DFT results

At the r2SCAN shifted to the HSE06 gap level, Li1 N3 Si2 (space group Cmc21) shows a refractive index at 589 nm for light polarized along a of 2.00, a refractive index for 589 nm light polarised parallel to the b-axis of 1.97 and a real part of the refractive index for E ∥ c at 589 nm of 2.00.
At the r2SCAN meta-GGA level, Ag1 Au2 Ba6 Pd1 (space group R3) shows an electric field gradient Vzz at Pd of -0.46 ×10²¹ V/m², a Pd quadrupolar asymmetry parameter ηQ of 0.00, a Pd NQCC (absolute value) of 7.42 MHz, a highest Pd NQR frequency of 2.23 MHz, an electric field gradient Vzz at Ag of -0.56 ×10²¹ V/m² and an Ag quadrupolar asymmetry parameter ηQ of 0.00.
According to r2SCAN meta-GGA, Cr1 Fe1 Ta2 (space group Cmcm) has an occupation n_5d per Ta atom of 4.0, an occupied Ta 5d band centre relative to EF of -2.33 eV, an occupation n_3d per Cr atom of 5.1, an occupied Cr 3d band centre relative to EF of -2.02 eV, an occupation n_3d per Fe atom of 6.8 and an occupied Fe 3d band centre relative to EF of -2.40 eV.
At the GW (G0W0 from r2SCAN) level, Cs2GeCl6 (space group Fm-3m) shows a calculated electronic band gap of 5.02 eV.
At the r2SCAN meta-GGA level, Au5 Pd2 V1 (space group Pbam) shows an atomic volume of 16.5 A^3/atom.
According to r2SCAN meta-GGA, Cu4 P10 Si1 (space group R3m) has a Cu 3d PDOS at EF (states/eV/Cu atom) of 0.032, a Si 3p PDOS at EF (states/eV/Si atom) of 0.020 and a P 3p PDOS at EF (states/eV/P atom) of 0.030.
According to r2SCAN meta-GGA, Ba2 K3 O6 Os1 (space group C2/m) has a density-of-states mass of conduction electrons of 2.8 mₑ, an electron effective density of states (Nc) at room temperature of 1.2e+20 cm^-3, an energy separation to the next conduction band of the same spin of 0.07 eV, a hole effective mass mp* of 8.3 mₑ, a mh* (DOS) of 11 mₑ and a valence-band effective DOS at room temperature of 9.6e+20 cm^-3.
According to r2SCAN meta-GGA, Ca1 Co4 La1 Si2 (space group P-6m2) has an unscreened plasma frequency of 3.30 eV, a vF,rms of 3.53 ×10⁵ m/s, an electrical resistivity times electron MFP of 20.3 ×10⁻¹⁶ Ω m², a lowest Drude plasma frequency of 1.40 eV, a largest principal plasma frequency of 3.92 eV and a ρλ product along the best axis of 15.8 ×10⁻¹⁶ Ω m².
According to r2SCAN+U, Ca2 In1 Mo1 O6 (space group C2/m) has an average net Bader charge per Ca atom of 1.61 e, an average net Bader charge per In atom of 1.99 e, an average net Bader charge per Mo atom of 2.67 e and an average net Bader charge per O atom of -1.31 e.
According to r2SCAN+rVV10, C12H12AgK5N2O22S4 (space group P-1) has a VB1–VB2 splitting of 0.00 eV.
At the r2SCAN+rVV10 shifted to the HSE06 gap level, Ag3 As2 Cs2 K1 (space group R-3m) shows an index of refraction at 589 nm for light polarized perpendicular to the c-axis of 3.32 and a real part of the refractive index for E ∥ c at 589 nm of 3.10.
At the HSE06 hybrid DFT level, Li1 Mn2 Se6 Zr1 (space group P-3m1) shows a calculated electronic band gap of 0.00 eV.
According to r2SCAN meta-GGA, sodium magnesium phosphate (NaMgPO4) (space group Pnma) has an atomic volume of 11.1 A^3/atom. In the lab, NaMgPO4 (P212121) shows a volume of 10.93 Å³/atom (diffraction).
According to r2SCAN+rVV10 shifted to the HSE06 gap, C11H12OS2 (space group P-1) has an energy at which direct absorption first reaches 1 per micrometre of 3.54 eV, a calculated blueshift of the absorption onset from the bandgap of 0.42 eV, an energy at which direct absorption first reaches 10 per micrometre of 4.62 eV, a direct absorption coefficient at 589 nm of 0.00 per μm and an ideal solar cell efficiency η (thickness L = 0.5 μm, direct absorption) of 1.5 %.
At the r2SCAN meta-GGA level, As4 Hf1 Pd4 Ti1 Zr1 (space group Pm) shows an elastic shear modulus of 56.2 GPa, an E-modulus of 148 GPa, a Poisson coefficient of 0.32, a calculated density of 8.97 g/cm^3, a bulk modulus of elasticity of 136 GPa and a universal anisotropy of 0.23.
According to r2SCAN meta-GGA, Au1 C1 Ti2 (space group R-3m) has a bulk resistivity times mean free path along the axis where the product is largest of 24.0 ×10⁻¹⁶ Ω m².